{"formula": "orthorhombic HfPtZn", "sg": "Cmcm", "xc": "DFT (PBEsol)", "volume [Å³ per atom]": 16.8}
{"formula": "triclinic Ag16Hg7PdGe8S32", "sg": "P1", "xc": "DFT (r2SCAN)", "volume [Å³ per atom]": 22.9}
{"formula": "rhombohedral ordered Mg0.5Zn0.5O", "sg": "R-3m", "xc": "RPA on RPBE's orbitals, for r2SCAN+rVV10's lowest face", "surface energy by the RPA [J/m²]": 0.92}
{"formula": "Y6Mg5Sn", "sg": "Cmmm", "case": "(100) surface", "xc": "DFT (r2SCAN)", "surface energy [J/m²]": 1.04}
{"formula": "(2 1 0)-oriented cubic Y3AgN surface", "sg": "Pm-3m", "xc": "DFT (r2SCAN)", "surface energy [J/m²]": 1.24}
{"formula": "monoclinic Tb2Pt6Al", "sg": "C2/m", "xc": "r2SCAN+rVV10", "bulk modulus [GPa]": 178}
{"formula": "orthorhombic BaCuGa3", "sg": "Cmcm", "xc": "r2SCAN+rVV10", "density [g/cm³]": 6.52, "energy above competing phases [meV/atom]": 45, "cohesive energy [eV/atom]": 3.49, "states at Fermi level [per eV per atom]": 0.38}
{"formula": "(1 2 1)-oriented orthorhombic TmCrO3 surface", "xc": "HSE06, as a correction to r2SCAN+U+rVV10", "remark": "about 0.3 eV less on a face of like energy; 4f levels left out", "ionisation energy by HSE06 [eV]": 6.90, "electron affinity by HSE06 [eV]": 2.44}
{"formula": "SrPt(PO4)2", "sg": "C2/m", "xc": "r2SCAN+rVV10", "energy of formation [eV per atom]": -2.25}
{"formula": "tetragonal Ga2BiP", "sg": "I-42d", "case": "Si_P center", "xc": "a hydrogen-like model (on r2SCAN's band mass)", "remark": "a hydrogen-like estimate", "defect's acceptor level, above the valence-band top [eV]": 0.01, "defect's deepest level, from the nearer band edge [eV]": 0.01}
{"formula": "C11b FeAl2", "experiment": "FeAl2 (P-1): formation enthalpy = -81.46 kJ/mol, or -0.2814 eV/atom (298 K)", "xc": "DFT (r2SCAN)", "energy of formation [eV per atom]": -0.26}
{"formula": "pseudobrookite CoTi2O5", "case": "species: H2O", "xc": "r2SCAN+U", "energy given off on taking up H2O [eV per molecule]": 0.64, "mass that the first step takes up as H2O [%]": 0.00}
{"formula": "Al5O6(BO3)", "sg": "Cmc21", "experiment": "volume = 10.91 Å³/atom (diffraction)", "xc": "r2SCAN+rVV10", "volume [Å³ per atom]": 10.9}
{"formula": "(1 1 1)-oriented cubic PuIn7 surface", "sg": "Fm-3m", "xc": "DFT (r2SCAN)", "adsorption energy of whole CH4 in r2SCAN [eV]": -0.27}
{"formula": "orthorhombic In3AsO7", "sg": "C2221", "xc": "DFT (r2SCAN)", "density [g/cm³]": 7.06, "energy above competing phases [meV/atom]": 25, "cohesive energy [eV/atom]": 4.41}
{"formula": "tetragonal CaCu2SnSe4", "sg": "I-42m", "xc": "DFT (r2SCAN)", "energy of formation [eV per atom]": -0.75}
{"formula": "tetragonal Ti3Al5", "sg": "P4/mmm", "case": "NM calculation", "xc": "DFT (r2SCAN)", "density [g/cm³]": 3.59, "cohesive energy [eV/atom]": 4.32, "states at Fermi level [per eV per atom]": 0.749}
{"formula": "orthorhombic Bi3AlO6", "sg": "Cmc21", "xc": "r2SCAN+rVV10", "volume [Å³ per atom]": 14.5}
{"formula": "BeSnP2", "sg": "I-42d", "xc": "r2SCAN+rVV10", "net moment [μB per atom]": 0.00}
{"formula": "cubic Sb2O3", "sg": "Fd-3m", "experiment": "volume = 17.34 Å³/atom (diffraction)", "xc": "DFT (r2SCAN)", "volume [Å³ per atom]": 18.0}
{"formula": "triclinic CrHf7O16", "sg": "P1", "xc": "MS2", "remark": "the magnetic order is undecided", "net moment [μB per atom]": 0.08}
{"formula": "(3 1 0)-oriented tetragonal KPt4Si4 surface", "sg": "I422", "xc": "DFT (r2SCAN)", "work function [eV]": 3.85}
{"formula": "scheelite SrWO4", "case": "F_O center", "xc": "the study of a defect in HSE06 (with r2SCAN's lattice and size correction)", "defect's acceptor level by HSE06, above the valence-band top [eV]": 5.49, "defect's deepest level by HSE06, from the nearer band edge [eV]": 1.93, "dopant donor level below the conduction-band bottom, by HSE06 [eV]": 1.93}
{"formula": "orthorhombic TiIr2", "sg": "Cmmm", "xc": "DFT (r2SCAN)", "shear modulus [GPa]": 141, "Young's modulus [GPa]": 364}